Computed values

crystal; symmetry; case; theory; remark; result; experiment
Sn3Pb5O12; #1; ε_biax = +0.5% in the (001) plane; DFT-r2SCAN; -; wavenumber of the lowest-lying optical phonon at the Brillouin zone centre (negative if imaginary) 43.81 cm⁻¹; -
SrAs2O6; P-31m; -; SG4; -; static k value 10.1; -
Zr2NbAuN; #123; -; DFT-HSE06; doubtful: it includes the strain energy of another functional's geometry; formation energy from the elements -0.92 eV per atom; -
WNi3Pd; Cm; -; SevenNet-0 (machine-learned potential); doubtful: it relaxed to a cell whose proportions differ from the given one's by over 8%; "transverse elastic wave velocity in the polycrystal 2.181 km/s; θD from elastic constants 316.5 K"; -
LiCl (lithium chloride); #194; -; DFT-PBEsol; -; average volume per atom 19.2 Å³ per atom; LiCl (Fm-3m): volume 17.00 Å³/atom (diffraction)
Hf2IrPtCu2Al2; P-4m2; -; DFT-r2SCAN; -; formation energy from the elements -0.76 eV per atom; -
MoAs (molybdenum monoarsenide); #187; -; DFT-PBEsol; -; θD from elastic constants 474.2 K; -
CsRbSrSe2O8; #160; -; DFT-r2SCAN; -; calculated VBM–CBM gap 4.82 eV; -
Ti4CN2O; #10; -; DFT-HSE06; doubtful: it includes the strain energy of another functional's geometry; formation energy from the elements -1.86 eV per atom; -
In3S2; #166; -; r²SCAN+SOC; -; density of states within about 0.2 eV of the Fermi energy 0.158 states/eV per atom; -
MgPd2Ga; #123; -; DFT-PBEsol; -; B0 136 GPa; -
ZrSn2S6; #12; -; r²SCAN+D3(BJ); without LO-TO splitting; maximum zone-center phonon frequency (no LO-TO splitting) 341 cm⁻¹; -